Calculated properties

compound	space group	system	functional	remark	magnetic moment per atom [μ_B/atom]	measured
B2 CoTi	Pm-3m	-	RPBE	-	0.44	-
Ba3Eu2Nb4O15	P-3m1	-	PBE+U	-	0.58	-
FeSbS2Se2	P-6m2	-	LAK	not the ground state	0.53	-
cubic K2MnF6	-	-	HSE06	-	0.33	-
FeSi	P6_3/mmc	started as wurtzite	PBE	-	0.72	FeSi (phase not stated): saturation moment per atom 0.1 μB (5 K, disordered alloy, per Fe atom, magnetisation measurements)
NaNdS2	R-3m	-0.5% biaxial strain in the (0001) plane	r2SCAN0+D4	-	0.75	-
NiS	P6_3/mmc	on the lattice of NiSe	r2SCAN+rVV10	-	0.80	-
spinel Ni2GeO4	-	-	r2SCAN	-	0.00	-
MnCo2Ni	Pmma	+2% uniaxial strain along [010]	PBEsol	-	1.19	-
CoPtAl2	P4/mmm	at 6 GPa	PBE	-	0.18	-
Mn6ZnSnC2	P4/mmm	-	PW91	-	0.80	MnSn0.166667Zn0.166667C0.333333 (alloy, Pm-3m): saturation moment per atom 0.192 μB (1.8 K, isothermal magnetization M(H))
antiperovskite Fe3NiN	-	on the lattice of Fe3PdN	r2SCAN	-	1.82	unstrained Fe3NiN (Pm-3m): saturation moment per atom 1.44 μB
AlB2-type CrB2	-	at 4 GPa	AM05	-	0.07	-
WVS3Se	P3m1	-	PBE	-	0.14	-
Heusler MnRh2Sn	Fm-3m	-	WC	-	1.18	saturation moment per atom 0.775 μB (Heusler, 5 K)
CoNi2Cu2	R3m	+1.5% biaxial strain in the (0001) plane, other dimensions held	r2SCAN	-	0.60	-